Simulation summary

Au3TlNI (No. 156); PET-OMAD-S (machine-learned potential); elastic modulus C44: 7.28 GPa
SiGe (No. 51), -1.2% biaxial strain parallel to (100); B3LYP (remark: doubtful: the step to a band edge, which was taken from another method's bands, may not hold here); calculated band gap: 1.43 eV [experimental value: Si0.5Ge0.5 (alloy, amorphous): optical gap = 1.43 eV (film, hydrogenated a-Si,Ge:H, about 50 at.% Ge, magnetron sputtered, Tauc plot)]
LiFeC2O6 (R32), -0.75% uniaxial strain along [0001]; PBE; maximum spin magnetic moment on a single atom: 4.024 μ_B; E_strained − E_unstrained: 0.315 meV atom⁻¹; uniaxial normal stress (compression negative): -0.873 GPa
lead titanium oxide PbTiO3 (No. 38); PBE; atomic volume: 13.0 A^3/atom [experimental value: PbTiO3 (P4mm): volume = 12.66 Å³/atom (90 K, diffraction)]
TiZrPbSrO6 (No. 25), -1.5% uniaxial deformation along [001]; HSE06; calculated direct band gap: 4.277 eV
lanthanum cobalt oxide LaCoO3 (No. 74), under biaxial strain of -4.5% in the (010) plane, other dimensions fixed; PBEsol; magnetic moment: 0.05 μ_B/atom [experimental value: LaCoO3 (phase not stated): saturation moment per atom = 0.14 μB (epitaxial film under tensile strain)]
tungsten molybdenum telluride WMoTe4 (No. 187); rVV10; a-axis lattice constant: 3.597 Å; lattice constant c: 14.24 Å; volumetric mass density: 8.220 g/cm^3; mean nearest-neighbour (NN) spacing: 2.767 Å
V-Rh-Cd compound VRhCd2 (No. 225); MACE-MPA-0 (machine-learned potential) (remark: without LO-TO splitting); top zone-centre optical mode: 173 cm⁻¹
WSiC2 (P3m1); RPBE; DOS within ~0.4 eV of E_F: 0.409 states/eV per atom
Sb4S3SeTe2, 2D slab, uniaxial ΔL/L_0 = -2.4% along the in-plane direction orthogonal to a shortest lattice vector; PBE+D3(BJ) (remark: doubtful); EA: 4.36 eV
Bi3Te2S (No. 164); PBE+D3(BJ); G_H: 22.29 GPa; Young's modulus (Voigt–Reuss–Hill average): 56.23 GPa; elastic modulus C11: 79.56 GPa; elastic modulus C12: 24.30 GPa; elastic modulus C13: 27.83 GPa; elastic modulus C33: 45.63 GPa
Ni-Ag-Al compound Ni3Ag3Al2 (No. 25), +1% biaxial strain parallel to (001); EAM (force field); atomic volume: 15.3 A^3/atom
Ba2RbPCl2 (No. 187); GW (G0W0 from PBE); calculated direct band gap: 2.238 eV
α-PbCsI3, at 4 gigapascals; PBE; lowest optical phonon frequency at Γ (imaginary shown as negative): -27.16 cm⁻¹
Ti3Cr3C2N4 (P3m1); revPBE (remark: doubtful); DOS within ~0.4 eV of E_F: 0.516 states/eV per atom; maximum spin magnetic moment on a single atom: 2.108 μ_B
gallium aluminum phosphide Ga5AlP6 (No. 157); SCAN; m_e*: 0.29 m₀